Calculated properties

At the rMS-RPBEl level, monoclinic Ta3Zr2Si4 (P21/c) (remark: doubtful: it includes the strain energy of another functional's geometry) shows an energy of formation of -0.80 eV/atom.
At the r2SCAN level, a Bi dopant on a Sn site (BiSn) in tetragonal SnSc6MgN8 (P-42m) (substituted fraction x = 1/4) shows a substitution energy of 2.45 eV.
According to r2SCAN, a neutral vacant Al site (VAl) (site 2 of 3) in trigonal Al3GaIn2P6 (P3m1) (cell size N_atoms = 36) (remark: doubtful: the moment doesn't fit the electron count, so bands are partly filled on this k-mesh) has a net spin moment of the cell of 1.762 μB and a largest spin moment on one atom of 0.268 μB.
According to r2SCAN, trigonal Cu5Ag4 (P3m1) has an energy of formation of 0.12 eV/atom.
According to HSE06+D3(BJ), a neutral vacant As site (VAs) in monoclinic AsOF (P21) (cell size N_atoms = 36) has a calculated widest gap near the Fermi level of 2.924 eV, a calculated gap between filled and empty levels of 1.583 eV, a net spin moment of the cell of 1 μB and a largest spin moment on one atom of 0.271 μB.
At the PBEsol level, a Pb dopant on an In site (PbIn) (site 2 of 2) in tetragonal In3AgTi12 (P4/mmm) (substituted fraction x = 1/6) shows a substitution energy of 0.28 eV.
At the r2SCAN+D3(BJ) level, a Br dopant on an O site (BrO) in rhombohedral IrSr4O6 (R-3c) (substituted fraction x = 1/24) shows a net spin moment of the cell of 3 μB and a largest spin moment on one atom of 0.522 μB.
According to PET-OMat-S (machine-learned potential), monoclinic CoZrHfSi2 (C2/m) has an energy of formation of -0.88 eV/atom.
At the r2SCAN level, a (110)-oriented surface of tetragonal ordered Ta0.375Nb0.625 (P4/mmm) (4.6 Å slab) shows a work function of 4.47 eV.
At the PBEsol+SOC level, a (100)-oriented surface of tetragonal Pd2NpGe2 (I4/mmm) (8.2 Å slab) shows a surface energy of 1.52 J/m2.
According to HSE06, a (010)-oriented surface of monoclinic NbMo2TiC4 (C2/m) (4.6 Å slab) (remark: doubtful: it includes the strain energy of another functional's geometry) has a surface energy of 3.22 J/m2.
According to HSE06, a (100)-oriented surface of orthorhombic ordered Mg0.4Cd0.6S0.2Te0.8 (Imm2) (9.0 Å slab) has a calculated smallest direct gap of 2.754 eV.
According to HSE06, orthorhombic Pd5RuGeSi2 (Amm2) has a density of states within about 0.2 eV of the Fermi level of 0.342 states/eV per atom.
At the HSE06+D3(BJ) level, the neutral S self-interstitial (S_i) in trigonal Sn4ZrS7Se3 (P3m1) (cell size N_atoms = 45) shows a calculated widest gap near the Fermi level of 1.263 eV and a calculated gap between filled and empty levels of 1.263 eV.
At the r2SCAN+SOC level, a N dopant on a C site (NC) in hexagonal ZnAuTi4C2 (P-6m2) (substituted fraction x = 1/8) (remark: doubtful: it includes the strain energy of another functional's geometry) shows a substitution energy of -2.06 eV.
At the PBEsol level, monoclinic Li3TaO4 (trilithium tantalate) (C2/m) shows a volume of 9.3 Å³/atom. Experiment gives Li3TaO4 (C2/c) a volume of 9.43 Å³/atom (293 K, diffraction).